Calculated properties

formula; space group; observed; method; remark; compression modulus [GPa]
BiInS3; Cmc2_1; -; HSE06+D3(BJ); -; 40
MnFeNi4Cu2N2; I4/mmm; -; MACE-MPA-0 (machine-learned potential); not the ground state; 173
Pd2InAl; P4/mmm; -; HISS; -; 148
ScGaAl3As5; Imm2; -; GGA-PBEsol; -; 68
Ga5N2As2Sb; R3m; -; PET-OMAD-S (machine-learned potential); -; 77
Zr2Zn2GaGe; P-6m2; -; PET-OMAD-S (machine-learned potential); -; 115
Au2AgCu; Cmmm; -; GGA-PBEsol; -; 158
BaSrIn; F-43m; -; HSE; -; 17
SrAu2CuSn; I-4m2; -; GGA-PBEsol; -; 77
HfRhPtAl; I-4m2; -; GGA-PBEsol; -; 205
HgAlSCl; P3m1; -; rVV10; -; 23
Pd2CoAu; P4/mmm; -; PET-OMat-S (machine-learned potential); -; 157
ZnCo2In; P4/mmm; -; GGA-PBEsol; -; 168
FrKBr2; R-3m; -; GGA-PBEsol; -; 13
LaZn2Al2; P4/mmm; -; MACE-MPA-0 (machine-learned potential); -; 65
W2Co; Fmmm; -; PET-OMAD-S (machine-learned potential); -; 295
rock-salt AgBr; -; bulk modulus = 37.77 GPa (isothermal); r²SCAN; -; 46
MgCdZnTe3; R3m; -; GGA-PBEsol; -; 41
Nb3Rh; Fm-3m; -; GGA-PBEsol; -; 217
Ca2Pd4SiGeAs2; Amm2; -; PET-MAD-S 1.6 (machine-learned potential); -; 92
ScGaAl2N4; Pm; -; PET-OMat-S (machine-learned potential); -; 167
Ga5As4Sb; I-4m2; -; GGA-PBEsol; -; 65
B2NP; Pmn2_1; -; PET-OMAD-S (machine-learned potential); -; 220
SrZnO2; Cmcm; -; rigid-ion Morse (force field); doubtful: the cell is unstable against strain in DFT; 97
NbTaWMo; Cmm2; -; GGA-PBEsol; -; 247
Cs2ZnSn; Cmcm; -; HISS; -; 12
Zn4SSe2Te; Cmmm; -; GGA-PBEsol; -; 80
Ti5Zn; P4/mmm; -; PET-OMAD-S (machine-learned potential); doubtful: it relaxed to a cell whose proportions differ from the given one's by over 8%; 100
In2Ga3P3As2; R3m; -; GGA-PBEsol; -; 69
Mg2CdTe2Se; Cmc2_1; -; GGA-PBEsol; -; 41
RhNiCuAl3; P4mm; -; GGA-PBEsol; -; 169
Rh2ZnGa; P4/mmm; -; PET-MAD-S 1.6 (machine-learned potential); -; 182